First-principles data

MgCa3O4 (space group P-43m) by SCAN -> calculated minimum direct band gap 3.285 eV
VMoN (space group P4/nmm), on the lattice of TaMoN by SG4 -> N(E) within ~0.2 eV of E_F 0.822 states/eV per atom
CaYPt₄Zn₂ (space group P6̄m2, #187) by optB88-vdW -> formation energy -0.89 eV per atom
MgAg₂ (space group C2/c, #15) by DFT (r2SCAN) -> N(E) within ~0.2 eV of E_F 0.262 states/eV per atom, ħω_p (directional average) 7.435 eV, directionally averaged resistivity–mean free path product 11.30 10⁻¹⁶ Ω m²
Hg4S3Te (space group Amm2) by DFT (LDA) -> formation energy -0.21 eV per atom
BaIrSiO₆ (space group P312, #149), -2% axial strain in the [112̄0] direction by PBEsol+SOC -> N(E) within ~0.2 eV of E_F 0.586 states/eV per atom, largest local spin magnetic moment μ_spin 0.159 Bohr magnetons, largest single-atom μ_orb (magnitude) 0.028 Bohr magnetons
MgCd2ZnS2O2 (space group Pm) by PBE0-1/3 -> shear modulus (VRH average) 23.60 GPa, aggregate Young's modulus Y (VRH) 64.99 GPa, largest normal-mode wavenumber at the simulation cell's Brillouin-zone center 567.3 cm-1, formation energy referenced to the Pm phases of MgCd₂ZnO₄ and MgCd₂ZnS₄ 6.892 meV per atom, isotropic Poisson ratio (VRH) 0.377, longitudinal sound speed in the polycrystalline material 5.012 km/s
Hf₂SiO (space group P6₃/mmc, #194) by SG4 -> volume per atom 14.2 Å^3/atom
TiIrRhIn (space group I4̄m2, #119) by DFT-PBEsol (remark: without LO-TO splitting) -> ω_max(Γ) 241 cm-1
Au₄GeBi₂S (space group I4̄2m, #121), at the lattice parameters of In₄GeBi₂S by DFT-PBEsol -> N(E) within ~0.2 eV of E_F 0.710 states/eV per atom
CsCa4P2As (space group P4/mmm) by DFT-PBEsol -> volume per atom 33.8 Å^3/atom
Nb₂Co (space group I4/mcm, #140) by DFT-PBEsol -> N(E) within ~0.2 eV of E_F 0.893 states/eV per atom
Fe₃MgSn₂ (space group P6/mmm, #191) by HSE12s (remark: doubtful) -> lowest optical-branch frequency at the BZ center (negative for an imaginary mode) -82.35 cm-1
SrCd₂Br₅Cl (space group Cm, #8) by DFT-PBEsol (remark: without LO-TO splitting) -> ω_max(Γ) 192 cm-1
Rb₄Li₂BiSb (space group Amm2, #38) by hybrid DFT (HSE06) -> average distance between Sb and its 2 nearest neighbours 2.683 Å
Co₄Pt₂Ni₂Al₃Si (space group Fmm2, #42) by PBEsol+SOC -> N(E) within ~0.4 eV of E_F 1.103 states/eV per atom, largest local spin magnetic moment μ_spin 0.470 Bohr magnetons, largest single-atom μ_orb (magnitude) 0.037 Bohr magnetons
alpha-diplatinum silicide by r2SCAN+SOC -> volume per atom 15.4 Å^3/atom; vs lab value: volume = 15.49 Å³/atom (diffraction)
RuIn₃ (space group P4₂/mnm, #136), strained +2.4% in shear between [001] and [110] by DFT-PBEsol -> ΔE vs. the undeformed cell 2.670 meV per atom, shear stress τ 1.616 GPa
ordered Zr₀.₅Ti₀.₅O₂ (space group C2, #5), -3% (001) biaxial strain by rigid-ion Morse (force field) -> volume per atom 12.6 Å^3/atom
Sn₂Ge₃S₂Se₃ (space group R3m, #160), P = 0.5 GPa by hybrid DFT (HSE06) -> calculated E_gap 0.25 eV
BaSr3Cl4I4 (space group I4mm) by SevenNet-0 (machine-learned potential) (remark: doubtful: the cell is unstable against strain in DFT) -> bulk modulus 27 GPa
ScInAl₂N₄ (space group C2/m, #12) by DFT-PBEsol -> lowest optical-branch frequency at the BZ center (negative for an imaginary mode) 163.6 cm-1, average electronic part of the relative permittivity 7.506, long-wavelength index of refraction (isotropic average) 2.740
CsAg₂Cl₂I (space group P2₁/m, #11) by MACE-MPA-0 (machine-learned potential) -> shear modulus (VRH average) 3.36 GPa, aggregate Young's modulus Y (VRH) 8.86 GPa, isotropic Poisson ratio (VRH) 0.319, longitudinal sound speed in the polycrystalline material 1.738 km/s, polycrystalline transverse sound velocity 0.895 km/s, Debye characteristic temperature from elastic data 90.31 K
TaAg₂Al₃ (space group P4mm, #99) by DFT (LDA) -> N(E) within ~0.2 eV of E_F 0.446 states/eV per atom
InGa₄AlSb₆ (space group P3m1, #156) by PET-OMAD-S (machine-learned potential) (remark: without LO-TO splitting) -> ω_max(Γ) 316 cm-1
Mg₄Zn₄Se₃S₅ (space group P1, #1) by DFT (r2SCAN) -> volume per atom 22.3 Å^3/atom
Sb₄O₇ (space group P1̄, #2) by DFT (LDA) -> conduction-band effective mass 0.88 m_e
Sr4CoAu (space group P4/mmm) by r2SCAN+rVV10 -> formation energy 0.00 eV per atom
Sn₂CN₄ (space group Aea2, #41), +1.2% axial strain in the [001] direction by DFT (r2SCAN) (remark: without LO-TO splitting) -> ω_max(Γ) 2183 cm-1
BaMnGa₂Ge (space group P4/mmm, #123) by DFT (r2SCAN) -> volume per atom 20.8 Å^3/atom
ScB₄N₅ (space group I4̄m2, #119) by MACE-MPA-0 (machine-learned potential) -> formation energy -0.99 eV per atom
ordered WS₀.₂₅Te₁.₇₅ (space group P3m1, #156) by rVV10 -> bulk modulus 43 GPa